formula  symmetry  measured  method  volume [Å³/atom]
SrZrF6  Cmme  -  DFT (r2SCAN)  13.8
EuCrO4  I41/amd  volume 13.76 Å³/atom (diffraction)  DFT (r2SCAN)  14.3
Zn2Ba2P2O  #12  -  DFT (r2SCAN)  21.5
barium iron oxide (Ba3Fe2O8)  #12  -  r2SCAN+U  15.6
Cu2CdSiTeSe3  Cm  -  DFT (r2SCAN)  23.7
SmOBr (samarium oxide bromide)  #129  volume 20.50 Å³/atom (diffraction)  r2SCAN+rVV10  20.5
strontium iron oxide (Sr3Fe2O5)  #65  -  r2SCAN+U  14.2
scandium gallium nitride (Sc2GaN)  #166  -  DFT (r2SCAN)  15.7
Ga2Ge2O7  #14  -  DFT (r2SCAN)  11.9
vanadium ruthenium arsenide (VRuAs)  #216  -  DFT (r2SCAN)  15.8
NiSO4·H2O  C2/c  volume 9.52 Å³/atom (273 K, diffraction)  r2SCAN+U  9.6
β-tungsten(VI) chloride  -  WCl6 (R-3): volume 25.50 Å³/atom (diffraction)  r2SCAN+rVV10  25.2
silver zinc fluoride (Ag2ZnF5)  #9  -  DFT (r2SCAN)  13.6
MgV2O6 (magnesium metavanadate)  #12  volume 11.28 Å³/atom (diffraction)  DFT (r2SCAN)  12.9
Na3VO4·3H2O  #146  -  DFT (r2SCAN)  9.3
TaSrSbO6  #163  -  DFT (r2SCAN)  14.5
CuAg2SbSe4  #121  -  r2SCAN+rVV10  25.3
tetragonal InTe  I4/mcm  InTe (Fm-3m): volume 29.22 Å³/atom (diffraction)  r2SCAN+rVV10  32.0
Ho3PON4  #140  -  DFT (r2SCAN)  11.6
NaFeAs (sodium iron arsenide)  #129  -  DFT (r2SCAN)  18.9
aluminum chromium selenide (AlCr4Se8)  #216  -  DFT (r2SCAN)  21.7
zabuyelite (dilithium carbonate)  #15  volume 9.74 Å³/atom (diffraction)  DFT (r2SCAN)  9.6
6R-tantalum(IV) selenide  -  TaSe2 (P63/mmc): volume 21.67 Å³/atom (diffraction)  r2SCAN+rVV10  22.1
zircon-type lutetium orthoarsenate  -  volume 12.53 Å³/atom (diffraction)  DFT (r2SCAN)  12.6